Calculated properties

PdZnIn4 (space group P4/mmm) by DFT (PBEsol) -> V/N 22 A^3/atom
monoclinic In5AsSb4 (space group Cm) by r2SCAN+SOC -> V/N 34 A^3/atom
tetragonal Ba2IrO4 (barium iridium oxide) (space group I4/mmm), biaxial ε_∥ = -0.5%, (110) plane by HSE12+SOC -> V/N 15 A^3/atom
rhombohedral Mg2CdZnS4 (magnesium cadmium zinc sulfide) (space group R3m) by PET-MAD-S 1.6 (machine-learned potential) -> V/N 18 A^3/atom
rhombohedral FeInB2O6 (space group R-3), -1% axial strain in the [11-20] direction by DFT (r2SCAN) (remark: not the ground state) -> V/N 10 A^3/atom
rhombohedral YAl2Ga2N5 (yttrium aluminum gallium nitride) (space group R3m) by DFT (PBEsol) -> V/N 12 A^3/atom
10H-ZnS by PET-OMAD-S (machine-learned potential) -> V/N 19 A^3/atom [lab value: volume = 19.76 Å³/atom (10-layer polytype, diffraction)]
monoclinic RbAsF4 (space group C2) by DFT (r2SCAN) -> V/N 19 A^3/atom
θ-TaN by DFT (PBEsol) -> V/N 11 A^3/atom [lab value: volume = 10.78 Å³/atom (diffraction)]
rhombohedral Zn3Cd4S5Te2 (space group R3m), P = 3 GPa by HISS -> V/N 24 A^3/atom
tetragonal Ru-Rh-Zn compound RuRh2Zn (space group P4/mmm) by DFT (r2SCAN) -> V/N 14 A^3/atom
tetragonal Ti6Ga2C (titanium gallium carbide) (space group P4/mmm) by PET-MAD-S 1.6 (machine-learned potential) -> V/N 15 A^3/atom
cubic Zr-V compound ZrV3 (space group Fm-3m) by hybrid DFT (HSE06) -> V/N 15 A^3/atom
tetragonal Be2SSe (space group P-4m2), -0.8% axial strain in the [110] direction by PBEsol+D3(BJ) -> V/N 15 A^3/atom
tetragonal Lu-Ti-Ga compound LuTi2Ga4 (space group I4/mmm) by r2SCAN+SOC -> V/N 17 A^3/atom
monoclinic AgBaSbSe3 (space group P21/m) by DFT (PBEsol) -> V/N 27 A^3/atom
rhombohedral Zr3TiSe8 (zirconium titanium selenide) (space group R-3m) by rVV10 -> V/N 26 A^3/atom
tetragonal Ba3In2O6 (barium indium oxide) (space group I4/mmm) by PET-MAD-S 1.6 (machine-learned potential) -> V/N 17 A^3/atom [lab value: volume = 17.33 Å³/atom (diffraction)]
rhombohedral TiHf2Nb3C3 (titanium hafnium niobium carbide) (space group R3) by DFT (r2SCAN) -> V/N 15 A^3/atom
orthorhombic Li2TaNbO6 (lithium tantalum niobium oxide) (space group Amm2) by PET-OMat-S (machine-learned potential) -> V/N 14 A^3/atom
Pd2Ni4Zn5Cd (space group I4/mmm) by DFT (r2SCAN) -> V/N 13 A^3/atom
rhombohedral MgZn4S5 (magnesium zinc sulfide) (space group R3m) by DFT (PBEsol) -> V/N 20 A^3/atom
monoclinic RbKTl2Cl4 (rubidium potassium thallium chloride) (space group P2/m) by mBEEF -> V/N 35 A^3/atom
cubic MgZr3N (magnesium zirconium nitride) (space group Pm-3m) by hybrid DFT (HSE06) -> V/N 18 A^3/atom